crystal  space group  functional  V/N [Å³/atom]  expt.
CoGe  P6/mmm  PBEsol  13.3  -
MoAlB MAB phase  -  r²SCAN  11.6  volume 11.61 Å³/atom (diffraction)
Sr3Bi2S5F2  No. 44  HSE06  23.9  -
SbN (antimony mononitride)  No. 160  r²SCAN  19.6  -
ScVB3  No. 63  r²SCAN  10.4  -
Hf2InC MAX phase  P63/mmc  r²SCAN  17.6  -
CoCu2Ga2  No. 139  r²SCAN  12.2  -
Sm3VO7  No. 12  r²SCAN  15.2  -
AlAsO4 (aluminum orthoarsenate)  No. 65  HSE06  8.9  AlAsO4 (P3121): volume 13.61 Å³/atom (173 K, diffraction)
BiMnAuO5  No. 55  r²SCAN+U  12.8  -
Mg4Ti7VO16  No. 166  r²SCAN  10.8  -
K2NiZn6  P321  r²SCAN  25.9  -
La3TeI7  No. 156  optB86b-vdW  45.3  -
Li4PdAu3  No. 229  r²SCAN  14.3  -
NaBi3S5  No. 12  r²SCAN+rVV10  26.1  -
Li5Cu(PO4)2  No. 6  r²SCAN+U  9.9  -
pilsenite (Bi4Te3)  -  r²SCAN+rVV10  34.8  volume 34.22 Å³/atom (diffraction)
ScOBr (scandium oxide bromide)  No. 62  r²SCAN+rVV10  20.1  ScOBr (Pmmn): volume 20.36 Å³/atom (293 K, diffraction)
GeAs3  No. 166  r²SCAN  22.0  -
In6RuSi2O8  Fm-3m  r²SCANh  14.7  -
tetragonal strontium tungsten oxide  -  r²SCAN  14.7  -
ZrNb8  No. 162  r²SCAN  18.5  -
(SF3)(BF4)  R3  optB86b-vdW  15.8  (SF3)(BF4) (Pnma): volume 13.77 Å³/atom (diffraction)
CuHgInTe3  No. 20  HSE06  32.1  -